Computed values

| crystal | space group | system | theory | remark | result | observed |
|---|---|---|---|---|---|---|
| ordered InP0.125As0.875 | Amm2, #38 | - | hybrid DFT (HSE06) | - | calculated largest E_g near the Fermi energy 0.482 eV; calculated energy gap between occupied and unoccupied states 0.482 eV | - |
| Ag3PSe4 | Pmn21 | Ru substituting for P, 1 in 4 | hybrid DFT (HSE06) | doubtful | calculated largest E_g near the Fermi energy 0.723 eV | - |
| Al3 As1 In1 P3 | C2, #5 | neutral V_Al defect (next to 1 As and 3 P), 48-atom simulation cell | DFT-PBEsol | doubtful | calculated largest E_g near the Fermi energy 0.433 eV | - |
| HfSSe | P-1 | P substituting for S, 1 in 12 | HSE06+D3(BJ) | - | calculated largest E_g near the Fermi energy 1.258 eV; calculated energy gap between occupied and unoccupied states 0.000 eV | - |
| Rb2 Sn1 Te4 Zn2 | P-1, #2 | - | DFT (LDA) | - | calculated largest E_g near the Fermi energy 0.351 eV; calculated energy gap between occupied and unoccupied states 0.351 eV | - |
| C1 N5 O2 Rb1 | P1, #1 | Na_Rb defect, 1/4 substitution | hybrid DFT (HSE06) | - | calculated largest E_g near the Fermi energy 4.119 eV; calculated energy gap between occupied and unoccupied states 4.119 eV | - |
| nickel(II) orthosilicate spinel | - | Mg_Ni defect, 1/8 substitution | hybrid DFT (HSE06) | - | calculated largest E_g near the Fermi energy 4.607 eV; calculated energy gap between occupied and unoccupied states 4.607 eV; net spin magnetization integrated over the cell 14 μ_B; largest atomic spin magnetic moment 1.742 μ_B | - |
| GeSi2 | P2/m | Sn substituting for Si (next to 2 Ge and 2 Si), 1 in 16 | DD-RSH-CAM | - | calculated largest E_g near the Fermi energy 0.828 eV; calculated energy gap between occupied and unoccupied states 0.828 eV | - |
| Mg1 Se1 Te3 Zn3 | Cm, #8 | neutral Se_Te defect (next to 2 Mg and 2 Zn), 32-atom simulation cell | hybrid DFT (HSE06) | - | calculated largest E_g near the Fermi energy 1.943 eV; calculated energy gap between occupied and unoccupied states 1.943 eV | - |
| LuSeO3F | P21/m | Br substituting for O (3-fold site), 1 in 12 | DFT (r2SCAN) | doubtful | calculated largest E_g near the Fermi energy 2.103 eV | - |
| dicalcium aluminate (Ca2Al2O5) | Ima2, #46 | Ru_Al defect (4-fold site), 1/8 substitution | hybrid DFT (HSE06) | doubtful | calculated largest E_g near the Fermi energy 2.748 eV | - |
| silver hexafluorotitanate (Ag2TiF6) | P-31m, #162 | Cd_Ag defect, 1/6 substitution | DFT (r2SCAN) | - | calculated largest E_g near the Fermi energy 2.332 eV; calculated energy gap between occupied and unoccupied states 0.000 eV | - |
| spinel nickel germanate | - | Nb_Ge defect, 1/4 substitution | DFT-PBEsol | - | calculated largest E_g near the Fermi energy 0.554 eV; calculated energy gap between occupied and unoccupied states 0.000 eV | - |
| Ba2 O3 Zn1 | C2/c, #15 | - | TM | - | calculated largest E_g near the Fermi energy 2.838 eV; calculated energy gap between occupied and unoccupied states 2.838 eV | - |
| Cl2 O5 Sb4 | P21/c, #14 | Br_Cl defect, 1/8 substitution | r2SCAN-L | - | calculated largest E_g near the Fermi energy 2.881 eV; calculated energy gap between occupied and unoccupied states 2.881 eV | undoped Cl2 O5 Sb4 (P21/c): band gap 3.4 eV (powder, UV-vis absorption edge) |
| chalcopyrite copper indium diselenide | I-42d, #122 | Bi_In defect, 1/8 substitution | hybrid DFT (HSE06) | - | calculated largest E_g near the Fermi energy 0.714 eV; calculated energy gap between occupied and unoccupied states 0.714 eV | undoped CuInSe2 (chalcopyrite, I-42d): band gap 1.04 eV |
| Al6 Ge5 | R-3c, #167 | As_Ge defect (6-fold site), 1/30 substitution | BEEF-vdW | - | calculated largest E_g near the Fermi energy 0.415 eV; calculated energy gap between occupied and unoccupied states 0.000 eV | - |
| Rb2CuF5 | P4/mmm | - | revPBE0 | doubtful | calculated largest E_g near the Fermi energy 4.331 eV | - |
| K1 Mg2 Na1 P2 | P4mm, #99 | neutral Na_Mg defect, 24-atom simulation cell | hybrid DFT (HSE06) | - | calculated largest E_g near the Fermi energy 1.688 eV; calculated energy gap between occupied and unoccupied states 0.000 eV; net spin magnetization integrated over the cell 1 μ_B; largest atomic spin magnetic moment 0.112 μ_B | - |
| Hf1 S2 Se2 Sn1 | P3m1, #156 | Ta_Sn defect (next to 6 Se), 1/8 substitution | r2SCAN+rVV10 | doubtful: the moment doesn't fit the electron count, so bands are partly filled on this k-mesh | calculated largest E_g near the Fermi energy 0.424 eV; calculated energy gap between occupied and unoccupied states 0.000 eV | - |
| MoGa3 | P42/mnm | - | hybrid DFT (HSE06) | - | calculated largest E_g near the Fermi energy 0.528 eV; calculated energy gap between occupied and unoccupied states 0.528 eV | - |
| Br6 Ge1 Mn2 | C2/m, #12 | Cr_Mn defect, 1/8 substitution | hybrid DFT (HSE06) | - | calculated largest E_g near the Fermi energy 2.966 eV; calculated energy gap between occupied and unoccupied states 2.966 eV; net spin magnetization integrated over the cell 39 μ_B; largest atomic spin magnetic moment 4.564 μ_B | - |
| Fe1 K3 O9 Ta2 | P-3m1, #164 | - | PBEsol0 | - | calculated largest E_g near the Fermi energy 2.063 eV; calculated energy gap between occupied and unoccupied states 2.063 eV; largest atomic spin magnetic moment 2.749 μ_B | - |
| K1 Na1 O6 Ta2 | Amm2, #38 | - | hybrid DFT (HSE06) | - | calculated largest E_g near the Fermi energy 3.715 eV; calculated energy gap between occupied and unoccupied states 3.715 eV | - |
| calcium metagermanate perovskite | Pnma, #62 | Zn_Ge defect, 1/8 substitution | DD-r2SCANH | - | calculated largest E_g near the Fermi energy 3.843 eV; calculated energy gap between occupied and unoccupied states 1.019 eV; net spin magnetization integrated over the cell 2 μ_B; largest atomic spin magnetic moment 0.238 μ_B | - |
| ScInAlN3 | P3m1 | neutral N interstitial, 48-atom cell | r2SCANh | - | calculated largest E_g near the Fermi energy 1.597 eV; calculated energy gap between occupied and unoccupied states 1.597 eV; net spin magnetization integrated over the cell 1 μ_B; largest atomic spin magnetic moment 0.410 μ_B | - |
| Cu2SiS3 | Cmc21 | Co substituting for Si, 16.7% Co | hybrid DFT (HSE06) | doubtful: the k-mesh, or the interpolation on it, may be too coarse | calculated largest E_g near the Fermi energy 1.511 eV; net spin magnetization integrated over the cell 1 μ_B | undoped Cu2SiS3 (Cc): band gap 2.56 eV (powder) |
| Ga1 Mg2 N4 Sb1 | Pmn21, #31 | - | hybrid DFT (HSE06) | - | calculated largest E_g near the Fermi energy 2.664 eV; calculated energy gap between occupied and unoccupied states 2.664 eV | - |
| strontium hafnate (SrHfO3) | R-3, #148 | - | r2SCAN-L | - | calculated largest E_g near the Fermi energy 4.907 eV; calculated energy gap between occupied and unoccupied states 4.907 eV | SrHfO3 (cubic perovskite, Pm-3m): band gap 6.1 eV |
| Ca1 H1 P1 Zn1 | P63mc, #186 | neutral V_H defect, 32-atom simulation cell | r2SCANh | doubtful | calculated largest E_g near the Fermi energy 0.661 eV | - |
| KNbO3 | Amm2 | Si substituting for O (6-fold site), 1 in 18 | TPSSh | doubtful | calculated largest E_g near the Fermi energy 1.135 eV | - |
| niobium oxide triiodide (NbOI3) | C2, #5 | Mo_Nb defect, 1/6 substitution | hybrid DFT (HSE06) | - | calculated largest E_g near the Fermi energy 1.470 eV; calculated energy gap between occupied and unoccupied states 1.470 eV; net spin magnetization integrated over the cell 1 μ_B | - |